With DFT-HSE06, we obtain for Si substituting for Al (site 6 of 6) in Al2PSb (Cm) (1 in 18) a theoretical largest energy gap near the Fermi level of 1.256 eV and a theoretical energy gap between occupied and unoccupied states of 0.000 eV.
With DFT-HSE06, we obtain for the (11-20) face of ZrNiGe (zirconium nickel germanide) (P63mc, #186) (6.1 Å thick film) (remark: doubtful: it includes the strain energy of another functional's geometry) an E_surf of 2.33 J m-2.
Calculations on a neutral Ti-on-Hf antisite (Ti_Hf) in ordered Hf0.2Zr0.2Ti0.6N (I4mm, #107) (50 atoms per supercell) with DFT-r2SCAN yield a mean outward relaxation of the nearest neighbours around the defect of -0.027 Å and a largest host-atom relaxation distance of 0.045 Å.
With N12, we obtain for the (100) surface of BaGa3Al (I4mm) (6.8 Å film) a vacuum work function of 3.27 eV.
With r2SCAN+rVV10, we obtain for the (110) face of Zr-Ru-Co compound Zr5RuCo4 (P4/mmm, #123) (6.7 Å thick film) (remark: doubtful: it includes the strain energy of another functional's geometry) an E_surf of 2.30 J m-2.
Calculations on the (11-20) face of LuAuSi (lutetium gold silicide) (P-6m2, #187) (6.4 Å thick film) with DFT-HSE06 (remark: doubtful) yield a vacuum work function of 4.24 eV.
Calculations on the (010) face of ordered Mg0.5Cd0.5S0.75Se0.25 (Cm, #8) (8.2 Å thick film) with DFT (LDA) yield a CBM depth below vacuum of 4.08 eV.
With DFT-HSE06, we obtain for ordered Ba0.2Ca0.8Te0.2Se0.8 (C2/m, #12) a ΔEf of -2.12 eV/atom.
As measured, undoped MgGeO3 (Pbca) has an optical gap of 5.68 eV (polycrystal, 295 K, diffuse reflectance). Calculations on Sr incorporated on the Mg sublattice (Sr_Mg) in CaIrO3-type MgGeO3 (substitution level 1/6) with TASK yield a theoretical largest energy gap near the Fermi level of 4.398 eV and a theoretical energy gap between occupied and unoccupied states of 4.398 eV.
Calculations on the (001) face of ZrPdSb (zirconium palladium antimonide) (Pnma, #62) (7.9 Å thick film) with DFT-HSE06 (remark: doubtful: it includes the strain energy of another functional's geometry) yield an E_surf of 1.66 J m-2.
Calculations on the (100) surface of YRuZn2 (I4/mmm) (8.0 Å film) with DFT-PBEsol yield a vacuum work function of 3.78 eV.
With DFT-HSE06, we obtain for a neutral Na vacancy defect (v_Na) (site 1 of 2) in Na2YInI6 (sodium yttrium indium iodide) (R3, #146) (30-atom cell, chemical potentials of the pure elements) an E_form of 2.98 eV.
Calculations on I incorporated on the Te sublattice (I_Te) (site 2 of 3) in ordered W0.25Mo0.75Se1.25Te0.75 (Pm, #6) (substitution level 1/6) with r2SCAN+D3(BJ) yield a theoretical largest energy gap near the Fermi level of 0.640 eV and a theoretical energy gap between occupied and unoccupied states of 0.000 eV.
Calculations on the (11-20) face of ordered GaP0.5Sb0.5 (P3m1, #156) (4.1 Å thick film) with r2SCAN+rVV10 yield a CBM depth below vacuum of 3.78 eV.
Calculations on Pb2CdSnTe4 (lead cadmium tin telluride) (P4mm, #99) with DFT-r2SCAN yield a ΔEf of -0.41 eV/atom.
Calculations on Ag incorporated on the Pd sublattice (Ag_Pd) (site 2 of 2) in Ca-Pd compound Ca2Pd (P31m, #157) (substitution level 1/9) with DFT-PBEsol yield an energy of substitution of 0.74 eV.
With DFT-HSE06, we obtain for Be incorporated on the Al sublattice (Be_Al) (site 2 of 2) in ordered Ga0.5Al0.5As0.75Sb0.25 (P3m1, #156) (substitution level 1/8) a theoretical largest energy gap near the Fermi level of 0.803 eV and a theoretical energy gap between occupied and unoccupied states of 0.000 eV.
With r2SCAN+D3(BJ), we obtain for a neutral Ta interstitial in TaP (I41md) (36-atom cell, Ta-rich) an E_form of 6.83 eV.
Calculations on the (11-20) face of Sr2ScBiO6 (strontium scandium bismuth oxide) (R-3, #148) (11.6 Å thick film) with DFT-r2SCAN yield a theoretical band gap of 1.64 eV.
Calculations on Al3RaBa2Si3H3 (R3, #146) with DFT-r2SCAN yield an electron band mass of 0.34 m_e.
With DFT (LDA), we obtain for the (10-10) face of Y3PtAl3Si2 (yttrium platinum aluminum silicide) (P-62m, #189) (5.9 Å thick film) an average DOS within approximately ±0.2 eV of the Fermi level of 0.374 states/eV per atom.
With HISS+SOC, we obtain for UO2F2 (R-3m, #166) a theoretical min. direct gap of 5.936 eV.
With HSE06+D3(BJ), we obtain for Te substituting for Ag in AgNCO (P21/m) (1 in 8) a theoretical largest energy gap near the Fermi level of 2.243 eV, a theoretical energy gap between occupied and unoccupied states of 1.034 eV, a total spin magnetic moment of the cell of 1 μB and a largest single-site spin moment (m_max) of 0.329 μB.
With r2SCAN+SOC, we obtain for Hf substituting for Sc (site 2 of 3) in Y2Sc3AlN6 (C2) (1 in 9) a theoretical largest energy gap near the Fermi level of 0.738 eV and a theoretical energy gap between occupied and unoccupied states of 0.000 eV.
Calculations on Mo incorporated on the Mn sublattice (Mo_Mn) in Mn-Fe-Cd compound MnFe2Cd (P4/mmm, #123) (substitution level 1/8) with PET-OMat-S (machine-learned potential) yield an energy of substitution of 0.56 eV.
With optPBE-vdW, we obtain for Mg2Zn6Se3STe4 (Fmm2) a mixing energy relative to MgZn3Se2Te2 and MgZn3S2Te2 in the Pmm2 structure of 5.367 meV per atom.
With rev-vdW-DF2, we obtain for the (11-20) face of Mg-Ni-In compound Mg3Ni2In2 (R-3m, #166) (11.2 Å thick film) a vacuum work function of 4.30 eV.
Calculations on Ba2BiTaO6 (R-3) with DFT-r2SCAN yield a lattice constant a of 6.099 Å and a unit cell dimension c of 14.72 Å.
With PET-OMAD-S (machine-learned potential), we obtain for Cu3BiS4 (Pmn21) a wavenumber of the lowest-lying optical phonon at the Brillouin zone centre (negative if imaginary) of -60.33 cm^-1.
With M06-SX, we obtain for In substituting for Cd in ThCd2 (P6/mmm) (16.7% In) an average DOS within approximately ±0.4 eV of the Fermi level of 0.547 states/eV per atom.
Calculations on the (100) face of Ba-Zn-Al-Sn compound BaZn2AlSn (I4mm, #107) (9.2 Å thick film) with DFT-r2SCAN yield a vacuum work function of 3.52 eV.
Calculations on a neutral Ti vacancy defect (v_Ti) in TiRb2BrI5 (I4mm, #107) (36 atoms per supercell) with DFT-HSE06 (remark: doubtful: the cell's symmetry or starting geometry may have kept it from a lower structure) yield a mean outward relaxation of the nearest neighbours around the defect of -0.176 Å and a largest host-atom relaxation distance of 2.011 Å.